Crystal, Symmetry, Case, measured, Method, Bulk modulus K [GPa]
monoclinic CsCN5O2, Cc, -, -, SevenNet-0 (machine-learned potential), 11
rhombohedral Sn5C4O, R-3m, -, -, PBEsol, 138
ScAuLiAl, F-43m, -, -, BEEF-vdW, 87
trigonal Hf2PtS6, P-3m1, -, -, PET-OMat-S+D3(BJ) (machine-learned potential), 46
CBrN, R3m, -, -, SevenNet-0+D3(BJ) (machine-learned potential), 13
tetragonal Cs4RbAuO2S, P4/mmm, -, -, PBEsol, 23
monoclinic C34H24Se2, C2/c, -, -, r2SCAN+D3(BJ), 13
orthorhombic ordered CdS0.75Te0.25, Cmmm, -, -, PET-MAD-S 1.6 (machine-learned potential), 70
rhombohedral CrFe3S6, R-3, -, -, MACE-MPA-0 (machine-learned potential), 44
rhombohedral IrAgNi2Al4, R-3m, -, -, PBEsol, 169
tetragonal SnSiSe, P4/nmm, -, -, PBEsol, 51
Pt2ZnIn2, P-3m1, at 8 GPa, -, r2SCAN, 174
Ni3Sn-type Mn3Sn, -, -, "bulk modulus 64.5 GPa (hexagonal kagome, antiferromagnetic, single crystal, 300 K, resonant ultrasound spectroscopy)", HSE06, 63
tetragonal RbCuC2, P42/mmc, -, -, r2SCAN, 31
hexagonal Ti6NiS2, P-62m, -, -, PET-OMat-S (machine-learned potential), 143
Hg3ZnSe2Te2, Pmm2, -, -, r2SCAN, 47